Simulation summary

Formula & Symmetry & System & Method & Remark & Result & experimental value \\
\hline
Co4SrBaO8 & P-3, #147 & uniaxially strained by -1.5% along [0001] & PBEsol & - & calculated band gap 0.00 eV & - \\
TiAlLaO5 & C2/c, #15 & - & PBEsol & doubtful & hole mass (harmonic mean over directions) 3.341 m_e & - \\
Sr10N4SeS3 & P1, #1 & ε_biax = -3% in the (010) plane & r2SCAN & - & volume 24.4 Å³/atom & - \\
PbCsSb & P6_3mc, #186 & - & LDA (VWN) & - & calculated smallest direct gap 0.616 eV & - \\
Al2In2NAs3 & P3m1, #156 & - & vdW-DF-C09 & - & density of states within about 0.2 eV of the Fermi level 0.100 states/eV per atom & - \\
AlBiB2O6 & C2, #5 & [100], [010] shear strain component = +2.25% & SevenNet-l3i5 (machine-learned potential) & doubtful: it relaxed to a cell whose proportions differ from the given one's by over 8% & energy relative to the unstrained cell 0.769 meV/atom; shear stress 0.718 GPa & - \\
Pb4GeS5 & I4, #79 & - & r2SCAN & - & volume 25.7 Å³/atom & - \\
Au2CdSiSeTe3 & P1 & - & PBEsol & - & volume 29.0 Å³/atom & - \\
Mg4La3Sr & I4/mmm, #139 & - & r²SCAN+SOC & doubtful: it includes the strain energy of another functional's geometry & energy relative to the P4/mmm order -2.442 meV/atom & - \\
Mg3NiMn2 & P4/mmm, #123 & - & PBEsol & - & volume 15.3 Å³/atom & - \\
Be2Zn3S4Te & R3m & - & WC & - & hole mass (harmonic mean over directions) 0.356 m_e & - \\
CdZnCaSeO6 & R3, #146 & - & MACE-MPA-0 (machine-learned potential) & doubtful: the cells may differ in a second way, such as a distortion that only some of them made, so their differences needn't come from the stated change & volume 12.0 Å³/atom & - \\
TaV2S4Se2 & P3m1 & - & r²SCAN-L & - & net magnetic moment 0.28 μB/atom & - \\
Au5PtRuFe & Pmm2, #25 & - & HSE06 & - & calculated band gap 0.00 eV & - \\
NbTiSi2As2 & P4mm, #99 & - & HSE06 & - & volume 15.7 Å³/atom & - \\
Co2P & I4/mmm & - & HSE06 & - & volume 10.9 Å³/atom & Co2P (Pnma): volume 10.92 Å³/atom (diffraction) \\
Pd2Zr2La & I4/mmm, #139 & - & PET-OMat-S (machine-learned potential) & - & shear modulus (Hill average) 29.81 GPa; Young's modulus (Hill average) 80.59 GPa; elastic constant C11 138.2 GPa; elastic constant C12 67.41 GPa; elastic constant C13 67.88 GPa; elastic constant C33 131.5 GPa & - \\
SnRb2Cl4 & C2/m, #12 & - & r2SCAN & doubtful & mean electron effective mass 0.81 m_e & - \\
cubic BiAgCs2Cl6 & - & - & r2SCAN & - & hole mass (harmonic mean over directions) 0.437 m_e & - \\
Sn8La2SrBa5 & I4/mmm, #139 & - & PET-MAD-S 1.6 (machine-learned potential) & without LO-TO splitting & highest zone-center phonon frequency 139 cm-1 & - \\
TaV3Pd4 & Amm2 & - & PBEsol & - & volume 14.4 Å³/atom & - \\
AlNiNbTa & F-43m, #216 & - & PET-OMat-S (machine-learned potential) & - & shear modulus (Hill average) 20.06 GPa; Young's modulus (Hill average) 57.55 GPa; elastic constant C11 163.8 GPa; elastic constant C12 136.7 GPa; elastic constant C44 26.08 GPa; Poisson's ratio (Hill average) 0.434 & - \\
Pd2Co3 & P4/mmm, #123 & - & r2SCAN & - & density 10.21 g/cm³; mean distance to the nearest neighbour 2.577 Å; lattice constant a 2.629 Å; lattice constant c 18.33 Å; mean distance from the Pd site to its 12 nearest neighbours 2.644 Å & - \\
Al2Ir3Ta & P6_3/mmc, #194 & - & PET-OMAD-S (machine-learned potential) & - & bulk modulus 240 GPa & - \\
BaCuTe2 & P4/nmm & - & PBEsol & - & bulk modulus 41 GPa & - \\
SOCl2 & P21/c & at 1 GPa & rev-vdW-DF2 & doubtful & hole mass (harmonic mean over directions) 4.469 m_e & - \\
Ni2Pt3Co2 & I4mm, #107 & uniaxially strained by +1.2% along [110] & SevenNet-0 (machine-learned potential) & - & energy relative to the unstrained cell 0.617 meV/atom; uniaxial stress, positive in tension 1.300 GPa & - \\
PbO2 & I4_1/amd, #141 & - & TM & - & volume 16.3 Å³/atom & PbO2 (P42/mnm): volume 13.88 Å³/atom (diffraction) \\
In5Co4Fe & P4/mmm, #123 & - & PBEsol & - & density of states within about 0.2 eV of the Fermi level 0.835 states/eV per atom; spin polarisation near the Fermi level -12.35 %; largest spin moment on one atom 2.231 μB & - \\
AlN & F-43m & - & MGGAC & - & calculated smallest direct gap 5.429 eV & AlN (F-43m): smallest direct gap 5.93 eV (film, spectroscopic ellipsometry) \\
Sc3Cd2In & P4/mmm & +1.2% biaxial strain in the (100) plane & r2SCAN & - & calculated band gap 0.00 eV & - \\
Ca3Mg6Sb2NAs3 & P31m & - & sX-LDA & - & calculated band gap 1.60 eV & - \\